First-principles data

r2SCAN meta-GGA predicts that hexagonal strontium cobaltate has a largest site-resolved magnetic moment of 0.77 Bohr magnetons, a J$_{s}$ of 0.20 T, an absolute DOS spin polarization at E$_{F}$ of 100 % and a FM stabilisation energy against the most favourable competing order of 5 meV per magnetic atom. Measurements on SrCoO3 (Pm-3m) find a net moment of 0.5 μB/atom (on a bulk sample). Measurements on SrCoO3 (cubic perovskite, Pm-3m) find an ordered moment of 2.1 μB (polycrystal, for Co, electrochemical synthesis). r2SCAN meta-GGA predicts that lithium nitridoferrate(III) [Ibam, No. 72] has a ΔH$_{f}$ of -0.56 eV per atom. HSE06 hybrid DFT gives Co2VO5 [C2/c] a largest site-resolved magnetic moment of 3.00 Bohr magnetons and a J$_{s}$ of 0.00 T. r2SCAN meta-GGA predicts that MnNi$_{2}$ [Pnma, No. 62] has a density ρ of 8.23 g/cc, a crystal binding energy relative to isolated atoms of 4.35 eV per atom and a density of states at the Fermi energy of 0.563 per eV per atom. r2SCAN+rVV10 predicts that zinc(II) bromide [R-3m, No. 166] has a compression modulus of 26 GPa. HSE06 hybrid DFT gives LaI$_{2}$Br [P-1, No. 2] a calculated bandgap energy of 3.52 eV. r2SCAN meta-GGA predicts that Cr$_{3}$O$_{4}$(OH)F [Cm, No. 8] has an atomic volume of 9.4 Å³ per atom. PBEsol against the same mixture gives NaLiBe2N2 [Aea2] (compare: mixture) a PBEsol energy relative to the mixture of competing phases of 25 meV per atom. r2SCAN meta-GGA gives Mg$_{4}$NiSiH$_{4}$ [Amm2, No. 38] a ΔH$_{f}$ of -0.24 eV per atom. G0W0 with the Bethe-Salpeter equation (from r2SCAN) predicts that SrZn(CN2)2 [I-42d] (remark: estimated for the indirect exciton, with the direct one at 5.40 eV) has a calculated G0W0+BSE optical gap of 5.06 eV. r2SCAN+U predicts that KFe$_{2}$OF$_{5}$ [P4/mmm, No. 123] has a FM stabilisation energy against the most favourable competing order of -232 meV per magnetic atom. r2SCAN+U+rVV10 predicts that Mn4NCl5 [R3] has an atomic volume of 20.4 Å³ per atom. r2SCAN meta-GGA predicts that Li$_{2}$W$_{2}$P$_{3}$Cl [P6$_{3}$/mmc, No. 194] has a calculated bandgap energy of 0.00 eV. r2SCAN+U gives Na$_{2}$Li$_{3}$Mn$_{3}$O$_{8}$ [P-4, No. 81] (remark: the magnetic order is undecided) a largest site-resolved magnetic moment of 3.17 Bohr magnetons, a J$_{s}$ of 0.14 T and a FM stabilisation energy against the most favourable competing order of -24 meV per magnetic atom. r2SCAN+U predicts that permanganate of potash [I4$_{1}$/a, No. 88] has a net magnetic moment μ of 0.00 Bohr magnetons per atom. r2SCAN+rVV10 predicts that wurtzite-derived BeCN$_{2}$ has a density ρ of 3.33 g/cc and a crystal binding energy relative to isolated atoms of 5.83 eV per atom.